Calculated properties

Crystal, Symmetry, System, Functional, Average volume per atom [Å^3/atom], experiment
lutetium niobate (LuNbO4), "Cmc21, #36", -, DFT (PBEsol), 12.9, -
Zr2AgAl, "P4/mmm, #123", -, r2SCAN+SOC, 19.4, -
Mg3Zn3S2Se4, "Cm, #8", -, r2SCAN meta-GGA, 23.3, -
ZnGa2SiAs4, "I-42m, #121", -, HSE06 hybrid DFT, 22.3, -
InGa5Sb6, "R3, #146", +1% biaxial strain in the (0001) plane, r2SCAN meta-GGA, 30.3, -
hexagonal close-packed platinum, -, -, DFT (PBEsol), 15.1, Pt (Fm-3m): volume = 15.08 Å³/atom (diffraction)
Mg2SnGeN4, "Pmn21, #31", -1% uniaxial strain along [100], r2SCAN meta-GGA, 12.7, -
MgLaNi2Ga2, "P-3m1, #164", -, r2SCAN meta-GGA, 18.0, -
TiMoCo2, "Cmmm, #65", -, MACE-MPA-0 (machine-learned potential), 13.1, -
chalcopyrite BeGeP2, -, -, MACE-MPA-0 (machine-learned potential), 17.7, -
scheelite-type strontium tungstate, -, -, PET-MAD-S 1.6 (machine-learned potential), 14.6, -
GeSn6C, P3m1, +2.4% biaxial strain in the (0001) plane, HSE06 hybrid DFT, 29.5, -
manganese metal (Mn), "R-3m, #166", at 5 GPa, r2SCAN meta-GGA, 10.3, Mn (I-43m) at ambient pressure: volume = 12.20 Å³/atom (diffraction)
La2Y2Sn2O, "I4/mmm, #139", -, r2SCAN meta-GGA, 27.0, -
NbPd2, "Immm, #71", -, DFT (PBEsol), 15.3, -
CsRbCaClI3, "Imm2, #44", -, PET-MAD-S 1.6 (machine-learned potential), 45.2, -
tantalum arsenide (TaAs), "P-62m, #189", -, r2SCAN meta-GGA, 19.9, -
CdZn2Te3, "P31m, #157", -, DFT-LDA, 29.3, -
VMoIrAu, Pmmm, -, HSE06 hybrid DFT, 14.6, -
In4N3P, P3m1, -, r2SCAN meta-GGA, 17.8, -
CsCdBi, "P4/nmm, #129", -, DFT (PBEsol), 37.5, -
lonsdaleite germanium, -, -, rSCAN, 22.8, Ge (Fd-3m): volume = 22.63 Å³/atom (diffraction)
BaPdSbO6, "P312, #149", -, DFT (PBEsol), 15.3, -
YHI2, P63/mmc, -, optB88-vdW, 26.7, -